Simulation summary

compound	symmetry	case	theory	result	measured
Ca₂PdCuAl₄ (010) surface	No. 38	thickness t = 6.2 Å	DFT-PBEsol	E_surf 1.3 J/m²	-
LiFeSiO₄	No. 7	Na atom occupying a Li lattice site (Na(Li)), site fraction 1/4	hybrid DFT (HSE06)	computed maximum bandgap in the neighbourhood of the Fermi energy 4.269 eV; computed E_LUMO − E_HOMO 4.269 eV; total spin moment per cell 20 μ_B; maximum site-projected spin moment 4.013 μ_B	-
LaPtGa₃ (100) surface	No. 107	thickness t = 6.5 Å	DFT-PBEsol	vacuum work function 4.1 eV	-
CrAl₄ (101) surface	No. 87	thickness t = 12.1 Å	r2SCAN+SOC	net magnetization 0.5 Bohr magnetons per atom	-
NbMoWSe₆	No. 8	-	rVV10	volume 22 Å³/atom	-
Fr2TlTaO4	Imm2	S substituting for O (5-fold site), 6.25% S	DD-RSH-CAM	computed maximum bandgap in the neighbourhood of the Fermi energy 5.944 eV; computed E_LUMO − E_HOMO 5.944 eV	-
MnFe₄	No. 139	-	r2SCAN-L	formation energy 0.0 eV/atom	-
beta-ZrSi	Cmcm	-	PET-MAD-S 1.6 (machine-learned potential)	volume 18 Å³/atom	volume = 17.49 Å³/atom (diffraction)
Cd₂SnSe₃S	No. 1	-	hybrid DFT (HSE06)	hole effective mass (harmonic mean over directions) 0.393 m_0; excess enthalpy over a mechanical mixture of I4̄ Cd₂SnSe₄ and I4̄ Cd₂SnS₄ 1.936 meV/atom	-
MgZn2S3	P31m	Br substituting for S (next to 4 Zn), 1 in 18	hybrid DFT (HSE06)	computed maximum bandgap in the neighbourhood of the Fermi energy 3.516 eV; computed E_LUMO − E_HOMO 0.000 eV	-
Y₃PTe₂ (101̄0) surface	No. 164	thickness t = 14.3 Å	r2SCAN+SOC	vacuum work function 3.4 eV	-
GeRhTe₃	No. 148	-	r2SCAN+D3(BJ)	formation energy -0.3 eV/atom	-